Computed values

At the r²SCAN level, HfTi2Zn2Al2 (space group P2/m) shows a mean atomic volume of 16 Å^3/atom.
According to r²SCAN, monoclinic Mg<sub>4</sub>ZnCdO<sub>6</sub> (space group C2, #5) has a mean atomic volume of 10 Å^3/atom.
At the LAK level, Li2CaZrAs4 (space group P4mm) (+0.75% biaxial strain in the (110) plane) shows a mean atomic volume of 20 Å^3/atom.
According to HSE06, monoclinic AgCdGaTe<sub>2</sub>Se (space group Cc, #9) (+1.5% equibiaxial strain in (100)) has a mean atomic volume of 31 Å^3/atom.
According to PBEsol, trigonal SnHg<sub>4</sub>S<sub>5</sub> (space group P3m1, #156) has a mean atomic volume of 27 Å^3/atom.
At the PBEsol level, Y6Co4AgAu (space group I4/mmm) shows a mean atomic volume of 19 Å^3/atom.
According to r²SCAN, cubic K<sub>3</sub>WO<sub>4</sub>F (space group P-43m, #215) has a mean atomic volume of 20 Å^3/atom.
At the PBEsol level, HfGeO4 (space group Cm) shows a mean atomic volume of 13 Å^3/atom. As measured, HfGeO4 (I41/a) has a volume of 10.34 Å³/atom (diffraction).
At the r²SCAN level, orthorhombic Ta<sub>3</sub>Pd (space group Cmmm, #65) (at 8 GPa) shows a mean atomic volume of 16 Å^3/atom.
According to PBEsol, Sn (space group Cmcm) (+3% biaxial strain in the (001) plane) has a mean atomic volume of 39 Å^3/atom. When unstrained Sn (I41/amd) is measured, the volume is 27.05 Å³/atom (diffraction).
According to PBEsol, monoclinic CoPtAl<sub>2</sub> (space group P2<sub>1</sub>, #4) has a mean atomic volume of 13 Å^3/atom.
At the HSE06 level, rhombohedral CsRb<sub>3</sub>Gd<sub>4</sub>Te<sub>8</sub> (space group R-3m, #166) shows a mean atomic volume of 39 Å^3/atom.
According to SOGGA, trigonal CoAuAgSn<sub>2</sub> (space group P3m1, #156) (NSP calculation) has a mean atomic volume of 18 Å^3/atom.
At the HSE06 level, orthorhombic ordered AlP<sub>0.625</sub>As<sub>0.375</sub> (space group Amm2, #38) (Amm2 site ordering, fraction of unlike pairs = 38%) shows a mean atomic volume of 21 Å^3/atom.
According to r²SCAN, monoclinic Ba<sub>3</sub>Mg<sub>3</sub>CdAu<sub>4</sub> (space group Cm, #8) has a mean atomic volume of 27 Å^3/atom.
At the mBEEF level, Cr3Ge (space group Pm-3n) (+0.5% uniaxial strain along [111]) shows a mean atomic volume of 11 Å^3/atom.
According to r²SCAN, monoclinic Pb<sub>7</sub>STe<sub>6</sub> (space group C2/m, #12) (-0.5% equibiaxial strain in (001)) has a mean atomic volume of 33 Å^3/atom.
At the LDA level, B2 indium monotelluride shows a mean atomic volume of 27 Å^3/atom. In experiments on InTe (Fm-3m), the volume is 29.22 Å³/atom (diffraction).
According to r²SCAN, hexagonal Zr<sub>4</sub>InCdC<sub>2</sub> (space group P-6m2, #187) has a mean atomic volume of 18 Å^3/atom.
At the r²SCAN+SOC level, tetragonal ordered Hf<sub>0.25</sub>Zr<sub>0.75</sub>O<sub>2</sub> (space group P422, #89) shows a mean atomic volume of 11 Å^3/atom.
At the SCAN+rVV10 level, cadmoselite (cadmium selenide) shows a mean atomic volume of 28 Å^3/atom. As measured, it has a volume of 28.05 Å³/atom (diffraction).
At the rSCAN level, cubic germanium diphosphide (GeP<sub>2</sub>) (space group Pa-3, #205) shows a mean atomic volume of 18 Å^3/atom.
At the MS-B86bl level, Hf3ZrC2Te2 (space group P3m1) shows a mean atomic volume of 17 Å^3/atom.
According to r²SCAN, monoclinic Al<sub>2</sub>Si<sub>2</sub>S<sub>5</sub>O (space group Cm, #8) has a mean atomic volume of 18 Å^3/atom.